## Y₂TiAu₆ (space group P6/mmm, no. 191)
PBEsol results
net magnetic moment: 0.06 μB per atom

## W₃Ru₄Ti (space group I4/mmm, no. 139)
PBEsol results
elastic constant C33: 403.8 GPa
elastic constant C44: 105.3 GPa
Poisson's ratio (Hill average): 0.358
longitudinal speed of sound in a polycrystal: 5.426 km/s
transverse speed of sound in a polycrystal: 2.549 km/s
elastic Debye temperature: 349.9 K

## CsKPdSe₂ (space group Imm2, no. 44)
LDA results
hole mass (harmonic mean over directions): 1.049 m_e

## SiO₂ (space group I4/m, no. 87)
r²SCAN results
volume: 9.4 Å³ per atom
lab value: SiO2 (P3121): volume 12.58 Å³/atom (diffraction)

## CS2 (space group Pa-3)
rVV10 results
energy relative to the Cmce structure: 1323 meV/atom

## Na₂LiFeH₆ (space group P3̄m1, no. 164)
MACE-MPA-0 (machine-learned potential) results
shear modulus (Hill average): 14.92 GPa
Young's modulus (Hill average): 38.29 GPa
elastic constant C11: 62.87 GPa
elastic constant C12: 18.96 GPa
elastic constant C13: 3.15 GPa
elastic constant C33: 89.31 GPa

## Ni₈AuCoSn₂ (space group P3m1, no. 156)
PBEsol results
volume: 12.4 Å³ per atom

## ZnAs2 (space group Pa-3)
LDA results
volume: 18.6 Å³ per atom
lab value: ZnAs2 (P21/c): volume 23.29 Å³/atom (diffraction)

## AuPd3 (space group Cmmm)
PBEsol+SOC results
density of states within about 0.2 eV of the Fermi level: 1.487 states/eV per atom

## KUO3 (space group Pm-3m)
PBEsol results
net magnetic moment: 0.20 μB per atom

## WO₂ (space group C2/c, no. 15)
r²SCAN+D3(BJ) results
volume: 11.1 Å³ per atom
lab value: WO2 (P21/c): volume 11.09 Å³/atom (diffraction)

## Y₅TiZn₆ (space group Immm, no. 71)
r²SCAN results
volume: 21.2 Å³ per atom

## BiAsSb₂S₃Te₃ (space group Pm, no. 6)
PET-MAD-S 1.6+D3(BJ) (machine-learned potential) results
lowest optical phonon at the zone centre (negative if imaginary): -109.0 cm⁻¹

## Zr3Pt2NiSi3 (space group P3m1)
PBEsol results
hole mass (harmonic mean over directions): 1.248 m_e
shear modulus (Hill average): 71.66 GPa
Young's modulus (Hill average): 187.7 GPa
elastic constant C11: 260.1 GPa
elastic constant C12: 119.0 GPa

## ZrTiPt₂Si₂ (space group P4̄m2, no. 115)
PBEsol results
mean electron effective mass: 0.50 electron masses

## A15 V₃Au (space group Pm3̄n, no. 223), -1% uniaxial strain parallel to [001]
HSE06 results
density of states within about 0.2 eV of the Fermi level: 0.590 states/eV per atom

## Pd₂PtNi₃ (space group R3̄m, no. 166), in the unit cell of Co₂PtNi₃
PBEsol+DMFT results
largest lasting moment of a d shell in the paramagnet: 0.326 μB
largest instantaneous moment of a d shell: 1.040 μB
mass enhancement of the quasiparticles: 1.773

## Fe₆Pd₅Ni (space group Immm, no. 71)
PBEsol results
density of states within about 0.4 eV of the Fermi level: 0.722 states/eV per atom
spin polarisation near the Fermi level: -54.67 %
shear modulus (Hill average): 89.73 GPa
Young's modulus (Hill average): 234.0 GPa
largest spin moment on one atom: 2.902 μB
Poisson's ratio (Hill average): 0.304

## Sc₄ZrFe₅ (space group P4/mmm, no. 123), external pressure of 2 GPa
PBEsol results
density of states within about 0.2 eV of the Fermi level: 1.244 states/eV per atom
spin polarisation near the Fermi level: -57.20 %
largest spin moment on one atom: 0.963 μB

## Ta₄VB₆ (space group Cmmm, no. 65)
r²SCAN results
density of states within about 0.4 eV of the Fermi level: 0.293 states/eV per atom

## Rh₈CuNi (space group P4/mmm, no. 123)
SevenNet-0 (machine-learned potential) results
volume: 13.9 Å³ per atom

## Ca₂MgRhO₆ (space group R3̄, no. 148), under biaxial strain of -1.2% in the (0001) plane
PBEsol results
remark: not the ground state
net magnetic moment: 0.21 μB per atom

## orthoenstatite-type MgGeO₃, (001)-plane biaxial strain: -2.25%, cell clamped out of plane
r²SCAN+D3(BJ)-ATM results
mean electron effective mass: 0.40 electron masses

## C₆H₁₁NO₂ (space group P1̄, no. 2), +1% uniaxial strain parallel to [010]
PET-MAD-S 1.6+D3(BJ) (machine-learned potential) results
energy relative to the unstrained cell: -0.211 meV/atom

## AlSe (space group Fm3̄m, no. 225)
RPA@r²SCAN results
formation energy: -0.54 eV per atom

## EuMg₂Ge₂ (space group I4/mmm, no. 139)
PET-OMat-S (machine-learned potential) results
remark: without LO-TO splitting
highest zone-center phonon frequency: 276 cm⁻¹

## Mo₂V₂STe₇ (space group P3m1, no. 156)
v2-sregTM results
density of states within about 0.4 eV of the Fermi level: 0.390 states/eV per atom
spin polarisation near the Fermi level: 5.14 %
largest spin moment on one atom: 1.060 μB

## ZnAl₂B₆ (space group P6₃/mmc, no. 194)
TM results
volume: 8.5 Å³ per atom

## Ru4NiPt3Al8 (space group I4/mmm)
HSE06 results
density of states within about 0.4 eV of the Fermi level: 0.129 states/eV per atom

## CoNi₅O₈ (space group F4̄3m, no. 216), under biaxial strain of -1% in the (111) plane
PBEsol results
remark: doubtful
volume: 9.2 Å³ per atom

## WRu₃CoSi₅ (space group P4mm, no. 99)
LDA results
remark: doubtful: it includes the strain energy of another functional's geometry
formation energy: -0.48 eV per atom

## Ag₃Bi₂ (space group C2/m, no. 12)
HSE12s results
volume: 23.6 Å³ per atom